Computed values

Crystal	Symmetry	System	Functional	Remark	Theoretical band gap [eV]	expt.
orthorhombic Nb1 O4 V1	Cmmm, orthorhombic	-	r²SCAN+rVV10	doubtful: the run may have ended in a false, metastable or unconverged electronic or spin state	0.00	-
GaAl2P3	Imm2	(010) surface, 5.8 Å film	HSE06@PBE	-	1.19	-
Ge4 H1	-	two-dimensional crystal	GGA-PBEsol	-	0.20	-
wurtzite GaAs (11-20)	-	6.0 Å thick layer	HSE06@PBE	-	1.43	GaAs (phase not stated): band gap = 1.42 eV (approximate, undoped)
monoclinic Al1 As4 Ga3 (010)	Cm, monoclinic	8.2 Å thick layer	PBE+D3(BJ)	-	1.17	Ga0.75Al0.25As (alloy, F-43m): band gap = 1.81 eV (film, 300 K, direct, reflectivity)
2H-Ge (11-20)	-	H-terminated 4.1 Å slab	HSE	-	3.41	-
alpha-GeS	-	two-dimensional crystal, number of layers: 3	rev-vdW-DF2	-	1.36	GeS (Pnma): band gap = 1.6 eV (nanostructure, 60 layers, absorption edge)
cubic Au1 Ni2 Sn1	Fm-3m, cubic	-	LDA	-	0.00	-
trigonal S3 Se1 Sn2	P-3m1, trigonal	-	HSE	-	1.98	-
4H-SnS2	P63mc	sheet, 1 layer	HSE06@PBE	-	2.38	bulk SnS2 (4-layer polytype, P63mc): band gap = 2.22 eV (optical absorption)
monoclinic Hg1 Pd1 Pt1 Te3	C2/m, monoclinic	-	optB88-vdW	-	0.00	-
Pb2HfTiO6	I4mm	-	HSE03	-	3.54	-
rhombohedral Pb5 S3 Se1 Te1 (11-20)	R3m, rhombohedral	8.6 Å thick layer	PW91	-	1.18	-
InGaAl2Sb4	Cm	-	HSEsol	-	0.59	-
monoclinic Ge4 S3 Se5 (100)	C2, monoclinic	5.1 Å thick layer	HSE06@PBE	-	1.44	-
Ga2AlN3	Immm	-	GGA-PBEsol	-	1.28	Ga2AlN3 (alloy, P63mc): band gap = 4.09 eV (film, photoluminescence peak)